DFT results

compound; symmetry; system; experiment; theory; remark; result
GdPt5Al2; I4/mmm; -; -; PBEsol; -; "C13 158.2 GPa; C33 259.2 GPa; C44 87.87 GPa; highest spin moment of any atom 6.961 μ_B; Hill-averaged Poisson ratio 0.333; longitudinal wave velocity of the polycrystalline aggregate 4.293 km/s"
CaMg; Cmmm; -; -; HSE12s; -; D(E) averaged from about 0.4 eV below to about 0.4 eV above EF 0.705 states/eV per atom
As6 Ga7 N1; R3m; -; -; PBEsol; -; volume per atom 21.0 A^3/atom
Nb2 Ni2 Ru1 Ti1; I4/mmm; -; -; PET-OMat-S (machine-learned potential); -; elastic Debye temperature θD 353.9 K
Fe1 Zn5; R32; -; -; N12; not the ground state; volume per atom 13.2 A^3/atom
Al5 Pt1 Zn1; P4/mmm; -; -; LDA; -; D(E) averaged from about 0.2 eV below to about 0.2 eV above EF 0.384 states/eV per atom
TiNb6Ga; Amm2; -; -; PET-OMat-S (machine-learned potential); -; bulk modulus B0 149 GPa
B7NAs6; R3; -; -; PBEsol; -; formation energy per atom -0.03 eV per atom
Ga1 In2 La3; P-3m1; -; -; PBEsol; -; "(ρλ)_ab 28.65 10⁻¹⁶ Ω m²; ρλ product along [001] 28.48 10⁻¹⁶ Ω m²; Hill-averaged Poisson ratio 0.317; longitudinal wave velocity of the polycrystalline aggregate 3.505 km/s; shear sound speed (polycrystalline) 1.814 km/s; elastic Debye temperature θD 198.4 K"
Mg1 S2 Se1 Sn2; I4/mmm; -; -; PET-OMAD-S (machine-learned potential); -; frequency of the lowest Γ-point optical mode (negative values denote imaginary frequencies) 27.61 cm^-1
Ge1 O8 Si1 Zr2; I-4m2; -; -; SevenNet-l3i5+D3(BJ) (machine-learned potential); -; volume per atom 11.6 A^3/atom
As1 La1 Zn1; P3m1; -; -; HISS+SOC; -; calculated VBM–CBM gap 0.00 eV
CuC4N2H4Cl2; C2/m; at 6 GPa; -; MACE-MPA-0+D3(BJ) (machine-learned potential); without LO-TO splitting; highest phonon wavenumber at q = 0 (without LO–TO splitting) 3190 cm^-1
Al5 As2 P1 Sb2; Imm2; -; -; r2SCAN; without LO-TO splitting; highest phonon wavenumber at q = 0 (without LO–TO splitting) 417 cm^-1
CdO; Fm-3m; -1.6% biaxial strain in the (001) plane; -; HSE06; -; frequency of the lowest Γ-point optical mode (negative values denote imaginary frequencies) 193.0 cm^-1
S3 Te1 Ti2; P3m1; -; -; rVV10; -; frequency of the lowest Γ-point optical mode (negative values denote imaginary frequencies) 30.52 cm^-1
Mg1 O1 Sc1 Y2; P4/mmm; -; -; HISS; doubtful: it relaxed to a cell whose proportions differ from the given one's by over 8%; "C33 184.6 GPa; C44 71.88 GPa; Hill-averaged Poisson ratio 0.202; longitudinal wave velocity of the polycrystalline aggregate 5.870 km/s; shear sound speed (polycrystalline) 3.586 km/s; elastic Debye temperature θD 422.8 K"
F6 Li1 Nb1; C2/m; -; -; PET-MAD-S 1.6 (machine-learned potential); -; frequency of the lowest Γ-point optical mode (negative values denote imaginary frequencies) -37.67 cm^-1
open-framework Si (Si24); -; -1% biaxial strain in the (010) plane; unstrained Si (Cmcm): smallest direct gap 1.51 eV (single crystal, optical absorption); LDA; -; calculated smallest direct gap 0.456 eV
Ge3 Pb4 Si1; P3m1; -1.5% biaxial strain in the (10-10) plane; -; r²SCAN+SOC; -; D(E) averaged from about 0.2 eV below to about 0.2 eV above EF 0.146 states/eV per atom
Se1 Te1 Y2; R3m; +1.5% uniaxial strain along [11-20], other dimensions held; -; HSE06; -; calculated VBM–CBM gap 0.00 eV
Pd4 Ta1; I4/m; -; -; HSE06; -; volume per atom 15.2 A^3/atom
Ag2 In2 Ti1 Zr1; P-4m2; -; -; WC; -; "maximum zone-centre vibrational frequency of the computational cell 221.0 cm^-1; enthalpy of mixing ΔH_mix from the F-43m end members ZrAgIn and TiAgIn 9.236 meV/atom"
Ba2 Li1 O6 Ti1; Fm-3m; -; -; SOGGA; "doubtful; without LO-TO splitting"; highest phonon wavenumber at q = 0 (without LO–TO splitting) 630 cm^-1